DFT results

BaAl2Ge2O8 (P-3) / mTASK / computed smallest direct gap 7.069 eV
SrCaNCl (R-3m, No. 166) / r2SCAN+D4 / computed smallest direct gap 2.409 eV
Li4HF3 (Pm-3m, No. 221), strained +1.5% in shear between [110] and [001] / PBEsol+D3(BJ) / computed smallest direct gap 6.886 eV
MgS2 (Pnnm, No. 58) / DFT-LDA / computed smallest direct gap 1.738 eV
trigonal selenium, -2.25% (10-10) biaxial strain, out-of-plane dimension fixed / HSE06+D3 / computed smallest direct gap 2.577 eV [expt.: unstrained Se (P3221): smallest direct gap 1.95 eV (at an unstated temperature)]
BaHfAs2O8 (C2/m) / HLE17 / computed smallest direct gap 4.359 eV
Ca2CdTe3 (P-3m1, No. 164), lattice fixed to that of Ca2MgTe3 / DD-r2SCANH / computed smallest direct gap 2.768 eV
InAl3P3As (Pmm2, No. 25), -0.75% (001) biaxial strain / HISS / computed smallest direct gap 2.522 eV